Calculated properties

Within DFT (PBE), AsAl2BN4 [Pm, No. 6] (+0.75% biaxial strain parallel to (001)) is found to have a volume of 10 Å³ per atom.

PbHgSe2 [R-3m] (at 1 GPa) was studied in r2SCAN meta-GGA, where its volume equals 26 Å³ per atom.

Within rigid-ion Morse (force field), GeSiO4 [I-4] (+1.5% biaxial strain in the (110) plane) (remark: doubtful) is found to have a volume of 19 Å³ per atom.

Within MACE-MPA-0 (machine-learned potential), TaNb5N6 [Pmm2, No. 25] is found to have a volume of 11 Å³ per atom.

Within DFT (PBEsol), vacancy-ordered double perovskite Cs2TeI6 is found to have a volume of 43 Å³ per atom.

Li2ZrF6 [P-31m, No. 162] was studied in PET-OMat-S (machine-learned potential), where its volume equals 12 Å³ per atom. Measurements on Li2ZrF6 (P-31m) find a volume of 11.09 Å³/atom (diffraction).

Within EAM (force field), AlW2Mo3 [Pm, No. 6] is found to have a volume of 16 Å³ per atom.

Within DFT (PBEsol), W2MoSi6 [C222] (-0.75% uniaxial strain along [100]) is found to have a volume of 13 Å³ per atom.